DFT results

Calculations on C1 Mo1 N1 Ta1 [P-3m1] with GAM yield an E_form of 0.16 eV atom⁻¹. Calculations on A15 Mo3Ir (uniaxial [111] strain of -1%) with DFT-HSE06 yield a calculated VBM–CBM gap of 0.00 eV. When unstrained Mo3Ir (Pm-3n) is measured, the band gap is 0 eV (a metal, no gap). Calculations on O4 Rb2 Te1 [I4/mmm] with r2SCAN+D3(BJ) yield a m_h* (harmonic average over directions) of 2.326 m_e. Calculations on stannite Cu2MnSnS4 ((110) plane strained biaxially by +1.5%, remaining dimensions unchanged) with DFT-r2SCAN yield a largest atomic spin magnetic moment of 4.344 μB, an energy difference ΔE with respect to the unstrained lattice of 4.551 meV/atom and a mean biaxial stress (tension positive) of 2.341 GPa. As measured, unstrained Cu2MnSnS4 (I-42m) has an ordered moment of 4.28 μB (single crystal, for Mn, 2 K, single-crystal neutron diffraction).